First-principles data

FeCu<sub>8</sub> (I4/mmm) by r²SCAN (remark: not the ground state) → a-axis lattice constant 7.654 Å, lattice parameter c 3.560 Å, theoretical density 8.986 g/cm³, average nearest-neighbor distance 2.531 Å, minimum atomic pair distance r<sub>min</sub> 2.529 Å
K<sub>2</sub>WO<sub>3</sub>S (P-1), antimony on the sulfur site, 1 in 4 by HSE06 → a-axis lattice constant 13.11 Å, lattice parameter b 6.282 Å, lattice parameter c 8.073 Å, mean dopant–nearest-neighbour distance 2.650 Å, relative change in volume per atom 4.697 %
BaInSb (Pnma), Bi substituting for Sb, 1 in 8 by r²SCAN → a-axis lattice constant 8.465 Å, lattice parameter b 5.241 Å, lattice parameter c 10.09 Å, mean dopant–neighbour distance over the 2 closest atoms 3.031 Å, relative change in volume per atom 0.535 %
FrNa<sub>2</sub>P (Pmmn) by r²SCAN → a-axis lattice constant 4.976 Å, lattice parameter b 7.057 Å, lattice parameter c 7.468 Å
ZrNbVN (P4mm) by r²SCAN → a-axis lattice constant 3.263 Å, lattice parameter c 10.69 Å, theoretical density 7.268 g/cm³, average nearest-neighbor distance 2.261 Å, average V nearest-neighbor distance 2.333 Å
TbGa2 (P6/mmm) by PBEsol → a-axis lattice constant 4.191 Å, lattice parameter c 3.986 Å, theoretical density 8.170 g/cm³, average nearest-neighbor distance 2.658 Å, minimum atomic pair distance r<sub>min</sub> 2.420 Å; vs experiment: a = 4.209, c = 4.095 Å (diffraction)
LaGa<sub>2</sub>Ge<sub>2</sub> (P-3m1) by r²SCAN → a-axis lattice constant 4.396 Å, lattice parameter c 6.812 Å, theoretical density 6.170 g/cm³, average nearest-neighbor distance 2.667 Å, minimum atomic pair distance r<sub>min</sub> 2.545 Å
NiB (Cmcm) by r²SCAN → a-axis lattice constant 2.917 Å, lattice parameter b 7.311 Å, lattice parameter c 2.963 Å; vs experiment: a = 2.925, b = 7.396, c = 2.966 Å (diffraction, on the paper's own axes)
Al2Si2O7, (010) film, about 12 Å thick (on the ordered crystal's own axes) by PBEsol → a-axis lattice constant 4.645 Å, lattice parameter b 5.838 Å, average nearest-neighbor distance 1.673 Å, geometric thickness (center to center of the outermost atoms) 11.04 Å
ordered Cd<sub>0.75</sub>Hg<sub>0.25</sub>Se (Pm), under -1.2% of biaxial strain in the (100) plane ({0001} on the underlying hexagonal axes) by PBEsol → a-axis lattice constant 7.141 Å, lattice parameter b 4.260 Å, lattice parameter c 7.368 Å
Zr2AsN (P4/mmm) by r²SCAN → a-axis lattice constant 3.596 Å, lattice parameter c 5.102 Å, theoretical density 6.831 g/cm³, average nearest-neighbor distance 2.543 Å, minimum atomic pair distance r<sub>min</sub> 2.543 Å
Nb<sub>2</sub>PtPd<sub>9</sub> (P4/mmm), indium on the palladium site (site 3 of 4), 1 in 18 by r²SCAN → a-axis lattice constant 3.989 Å, lattice parameter c 11.68 Å, mean dopant–neighbour distance over the 12 closest atoms 2.799 Å, relative change in volume per atom 1.762 %